Calculated properties

* CO2 in Pa-3: HSE06+D3 relative energy vs. the P42/mnm polymorph -6.97 meV per atom
* Nb2Mo2CN3 in P3m1, +1.2% uniaxial strain along [0001]: r²SCAN lattice parameter along the a axis 2.913 Å, unit-cell edge length c 11.64 Å, calculated density 8.384 g/cm3, average nearest-neighbor distance 2.182 Å, shortest center-to-vertex distance in the N coordination polyhedron 2.146 Å, maximum distance from N to its first-shell neighbors 2.336 Å
* Hf7Ru in No. 139: MACE-MPA-0 (machine-learned potential) (remark: doubtful: it relaxed to a cell whose proportions differ from the given one's by over 8%) elastic stiffness c44 31.60 GPa, Poisson's ratio (Hill) 0.391, v_L (polycrystal) 3.411 km s⁻¹, transverse acoustic velocity v_T in polycrystalline form 1.444 km s⁻¹, Debye temperature from elastic constants 176.9 K
* PbFBr, isolated sheet: LDA E_vac − E_CBM 4.3 eV
* SnGe2O6 in No. 162: GGA-PBEsol average volume per atom 10 Å^3/atom
* Ba2FeTaO6 in No. 123, under biaxial strain of -0.8% in the (001) plane: GAM (remark: not the ground state) net magnetic moment μ 0.5 μB per atom
* N in No. 194, at 0.5 gigapascals: HSE06+D3 (remark: doubtful: two programs disagree under rev-vdW-DF2) directionally averaged hole effective mass (harmonic mean) 2.793 m0
* Hf2CrIr in P4/mmm: LDA net magnetic moment μ 0.2 μB per atom
* LuOF in No. 166, at the lattice parameters of DyOF: LDA calculated VBM–CBM gap 4.7 eV
* B2 WMo in Pm-3m, -1% biaxial strain in the (001) plane: optB88-vdW (remark: without LO-TO splitting) highest-frequency Γ mode without LO–TO splitting 179 1/cm
* HfMoW2Si4 in No. 47: HSE N(E) within ~0.2 eV of E_F 0.438 states/eV per atom
* Al5As4Sb in No. 44, under biaxial strain of +1.2% in the (001) plane: r²SCAN50 calculated smallest direct gap 3.597 eV
* Cu2CdGeS4 in No. 40: MGGAC N(E) within ~0.4 eV of E_F 0.376 states/eV per atom
* V2PdAuS4 in No. 149: GGA-PBEsol formation energy from the elements -0.8 eV atom⁻¹
* ScB3N4 in No. 215, P-42m ordering: HSE06+BSE spectral reflectance at 589 nm 17.99 %, index of refraction at 589 nm 2.473
* Pd3In in Pm-3m, +0.8% uniaxial strain along [111]: PBEsol+DMFT calculated VBM–CBM gap 0.0 eV
* θ-Ni2Si in P63/mmc: SevenNet-0 (machine-learned potential) average volume per atom 11 Å^3/atom [experiment: volume = 10.51 Å³/atom (diffraction)]
* CH4N2Se in No. 26, at the lattice parameters of CH4N2S: rVV10 (remark: doubtful: a control may not isolate what it is meant to, or may not be quite as described) conduction-band effective mass 1.50 m0
* Cd5HgS5Te in No. 156, at 4 gigapascals: r²SCAN change in cell volume -6.071 %
* Mg3Pd4Ga2 in P-3m1, +2.4% biaxial strain in the (0001) plane: HSE12 (remark: doubtful) strain energy per atom 11.89 meV per atom
* TaS2 in No. 166, under uniaxial strain of +2.4% in the [11-20] direction: rev-vdW-DF2 calculated VBM–CBM gap 0.0 eV
* Rh2Ni4In7Sn in No. 6: GGA-PBEsol N(E) within ~0.4 eV of E_F 0.656 states/eV per atom
* Y2S2Se in No. 71: PET-OMAD-S+D3(BJ) (machine-learned potential) formation energy from the elements -2.1 eV atom⁻¹
* WIr2Co in No. 63: MACE-MPA-0 (machine-learned potential) average volume per atom 14 Å^3/atom